We ran PET-MAD-S 1.6 (machine-learned potential) on K<sub>2</sub>ZrBr<sub>5</sub>I in I4mm and found that its enthalpy of formation is -1.88 eV/atom.
When Mo<sub>2</sub>IrSi<sub>3</sub> in P4/mmm is calculated with PBEsol, the enthalpy of formation is -0.33 eV/atom.
We ran AM05 on SrBa<sub>2</sub>Zn<sub>2</sub>Ga<sub>2</sub> in R-3m (remark: doubtful: it includes the strain energy of another functional's geometry) and found that its enthalpy of formation is -0.27 eV/atom.
We ran r2SCAN on Ba<sub>3</sub>Tl<sub>2</sub>O<sub>6</sub> in I4/mmm and found that its enthalpy of formation is -1.94 eV/atom.
We ran MACE-MPA-0 (machine-learned potential) on Nb<sub>2</sub>CuGe in P4/mmm and found that its enthalpy of formation is -0.16 eV/atom.
We ran r2SCAN on TaNb<sub>2</sub> in Cmmm and found that its enthalpy of formation is 0.00 eV/atom.
We ran PBEsol on LiSc2TaO6 in R3 and found that its enthalpy of formation is -3.16 eV/atom.
We ran PET-OMAD-S (machine-learned potential) on ScAgSe<sub>2</sub> in P-3m1 and found that its enthalpy of formation is -1.10 eV/atom.
When K2CaPbO4 in P2/m is calculated with SevenNet-l3i5 (machine-learned potential), the enthalpy of formation is -1.70 eV/atom.
When KAsF<sub>4</sub> in C2 is calculated with r2SCAN+D3(BJ)-ATM, the enthalpy of formation is -2.57 eV/atom.
We ran r2SCAN+SOC on CsGeTeS<sub>2</sub> in P1 and found that its enthalpy of formation is -0.70 eV/atom.
When ordered PbSe<sub>0.25</sub>Te<sub>0.75</sub> in P4/mmm is calculated with HSE06, the enthalpy of formation is -0.48 eV/atom.
When Pd<sub>3</sub>CuZn<sub>2</sub> in P4/mmm is calculated with r2SCAN, the enthalpy of formation is -0.47 eV/atom.
We ran HSE06 on ZnInAl in P4/nmm and found that its enthalpy of formation is 0.06 eV/atom.
When KBiTi2O6 in P4mm is calculated with PBEsol, the enthalpy of formation is -2.54 eV/atom.
When Mg<sub>3</sub>Cd<sub>2</sub>ZnO<sub>6</sub> in Amm2 is calculated with r2SCAN+rVV10, the enthalpy of formation is -2.12 eV/atom.
When LiNbOsSi in F-43m is calculated with LDA, the enthalpy of formation is -0.51 eV/atom.
We ran HSE06 on ordered Zn<sub>0.8</sub>Cd<sub>0.2</sub>S<sub>0.4</sub>Te<sub>0.6</sub> in Cm and found that its enthalpy of formation is -0.70 eV/atom.
We ran r2SCAN on CaMg<sub>2</sub>Au<sub>2</sub> in I4/mmm and found that its enthalpy of formation is -0.65 eV/atom.
We ran MS1 on LiPbF<sub>3</sub> in R3m and found that its enthalpy of formation is -2.52 eV/atom.
When HfZr<sub>2</sub>MoN<sub>4</sub> in P3m1 is calculated with PET-OMat-S (machine-learned potential), the enthalpy of formation is -1.33 eV/atom.
When Mg5ZnSSe2Te3 in Pm is calculated with r2SCAN-L (remark: doubtful: it includes the strain energy of another functional's geometry), the enthalpy of formation is -1.10 eV/atom.
When Hg3MgSe4 in R3m is calculated with LDA (remark: doubtful: it includes the strain energy of another functional's geometry), the enthalpy of formation is -0.44 eV/atom.
When TlAgSe in P4/nmm is calculated with PBEsol, the enthalpy of formation is -0.21 eV/atom. In the lab, TlAgSe (Pnma) shows a formation enthalpy of -74.3 kJ/mol (298 K, EMF).
When VPtGa in F-43m is calculated with vdW-DF3-opt1, the enthalpy of formation is -0.42 eV/atom.
We ran rMS-RPBEl on Hf<sub>2</sub>NiAl<sub>3</sub> in R-3m and found that its enthalpy of formation is -0.53 eV/atom.
When PbGe<sub>3</sub>O<sub>8</sub> in P2/m is calculated with PBEsol, the enthalpy of formation is -1.45 eV/atom.
We ran PET-OMAD-S (machine-learned potential) on Y<sub>2</sub>HfN<sub>3</sub> in P-3m1 and found that its enthalpy of formation is -1.95 eV/atom.
We ran rVV10 on GeSSe in P2<sub>1</sub>/c and found that its enthalpy of formation is -0.30 eV/atom.
We ran r2SCAN on cadmium tin nitride (CdSnN<sub>2</sub>) in I-42d and found that its enthalpy of formation is 0.12 eV/atom.
We ran BEEF-vdW on Ca<sub>2</sub>Rh in I4/mcm and found that its enthalpy of formation is -0.37 eV/atom.
We ran r2SCAN on MgZn<sub>2</sub>Se<sub>3</sub> in Imm2 and found that its enthalpy of formation is -1.04 eV/atom.